Crystal; Space group; System; lab value; Method; Electron work function [eV]
(10-12) α-scandium surface; -; -; Sc (P63/mmc): work function = 3.5 eV; r2SCAN meta-GGA; 2.99
(118) Pt7CdGe2 surface; I4/mmm, tetragonal; -; -; r2SCAN meta-GGA; 5.13
(001) Nd2CoC surface; Immm, orthorhombic; -; -; r2SCAN meta-GGA; 3.10
(111) Zr2NbGe2 surface; P4/mbm, tetragonal; -; -; r2SCAN meta-GGA; 4.11
(211) Ti2AuAl surface; P4/mmm, tetragonal; -; -; r2SCAN meta-GGA; 4.05
(10-11) Ca2RuZn3 surface; R-3m, rhombohedral; -; -; r2SCAN meta-GGA; 2.68
(2-1-11) Zr6O surface; P-31m, trigonal; -; -; r2SCAN meta-GGA; 3.66
(20-3) Ta6Mo surface; C2/m, monoclinic; -; -; r2SCAN+rVV10; 4.93
Y2TlPb3; Cmmm; (131) surface; -; r2SCAN meta-GGA; 3.78
(0001) ScVB4 surface; P6/mmm, hexagonal; -; -; DFT (PBEsol); 3.29
(111) SrRhSi2 surface; Cmcm, orthorhombic; -; -; r2SCAN meta-GGA; 3.70
(102) Nb5Cu surface; P4/mmm, tetragonal; -; -; r2SCAN meta-GGA; 3.94